Simulation summary

AlB2-type TaB₂ was studied in r²SCAN, where its mean atomic volume equals 9.1 Å3/atom. Experimentally, TaB2 (P6/mmm) has a volume of 8.90 Å³/atom (diffraction).

Within WC, V₂Co₃Ni (No. 65) (external pressure of 5 GPa) is found to have a mean atomic volume of 10.7 Å3/atom.

HfNbSnC (P-3m1) was studied in optB88-vdW, where its mean atomic volume equals 16.9 Å3/atom.

Sn5C (P3m1) was studied in r²SCAN, where its mean atomic volume equals 28.7 Å3/atom.

Within HSE, La₂LuNi₂ (No. 65) is found to have a mean atomic volume of 24.7 Å3/atom.

Al₃BN₂As₂ (No. 8) was studied in PET-OMat-S (machine-learned potential), where its mean atomic volume equals 14.3 Å3/atom.

Sr₃Zn₃BiAs₂H₃ (No. 146) (external pressure of 2.5 GPa) was studied in PBEsol+U, where its mean atomic volume equals 18.2 Å3/atom.

Within GGA-PBEsol, Ca₃GeO₅ (No. 215) is found to have a mean atomic volume of 14.2 Å3/atom.

Within r²SCAN+SOC, TiNb2Mo3 (Cmmm) is found to have a mean atomic volume of 16.4 Å3/atom.

RbMgAuSe₂ (No. 67) was studied in r²SCAN, where its mean atomic volume equals 28.6 Å3/atom.

Zr3V3C2N4 (P3m1) was studied in MACE-MPA-0 (machine-learned potential), where its mean atomic volume equals 10.7 Å3/atom.

BaIrNiZn (No. 160) was studied in r²SCAN, where its mean atomic volume equals 21.8 Å3/atom.

Within GGA-PBEsol, BeZnSe₂ (No. 115) is found to have a mean atomic volume of 19.6 Å3/atom.

Within PET-OMAD-S (machine-learned potential), HfCuAl (No. 71) is found to have a mean atomic volume of 16.0 Å3/atom.

HgZn₄Te₅ (No. 156) was studied in r²SCAN, where its mean atomic volume equals 29.9 Å3/atom.

Within PET-OMAD-S (machine-learned potential), Zn₄Sb₂IBr (No. 82) is found to have a mean atomic volume of 28.8 Å3/atom.

SrIrNiP₂ (No. 119) was studied in DFT-LDA, where its mean atomic volume equals 17.0 Å3/atom.

Within GGA-PBEsol, FeAl₂ (No. 70) is found to have a mean atomic volume of 12.6 Å3/atom.

Within r²SCAN, RaSnF₆ (No. 148) (external pressure of 6 GPa) is found to have a mean atomic volume of 13.9 Å3/atom.

KLi₂Sb (No. 225) was studied in HSE, where its mean atomic volume equals 23.2 Å3/atom.

Within r²SCAN+rVV10, GeSbTe₃ (No. 11) (external pressure of 2 GPa) is found to have a mean atomic volume of 28.8 Å3/atom.

Within rigid-ion Morse (force field), ZnAl₂GeO₆ (No. 146) is found to have a mean atomic volume of 9.0 Å3/atom.

NaLiAu₂Pb₂Te₄ (No. 3) (uniaxial [100] strain of -2%) was studied in PET-OMat-S (machine-learned potential), where its mean atomic volume equals 31.6 Å3/atom.

Li₃Lu₂ScPt₃Ge₃ (No. 44) was studied in PET-OMAD-S (machine-learned potential), where its mean atomic volume equals 15.9 Å3/atom.

BaCuSeF (No. 129) was studied in r²SCAN, where its mean atomic volume equals 20.4 Å3/atom.

Within r²SCAN, CsLi₂Sb (No. 166) is found to have a mean atomic volume of 32.5 Å3/atom.

Within r²SCAN, rock-salt CdSe is found to have a mean atomic volume of 23.0 Å3/atom. In experiments on CdSe (P63mc), the volume is 28.05 Å³/atom (diffraction).

KAg₂YCl₆ (No. 148) was studied in r²SCAN, where its mean atomic volume equals 30.0 Å3/atom.

Ta₂Ti₄C₃N₃ (No. 156) was studied in GGA-PBEsol, where its mean atomic volume equals 10.0 Å3/atom.

Al4PAs3 (Pm) was studied in DFT-LDA, where its mean atomic volume equals 21.8 Å3/atom.

Within r²SCAN, Nb₂AsP (No. 7) is found to have a mean atomic volume of 16.7 Å3/atom.

Within vdW-DF3-opt1, Ba2Sr2Bi2O (I4/mmm) is found to have a mean atomic volume of 34.1 Å3/atom.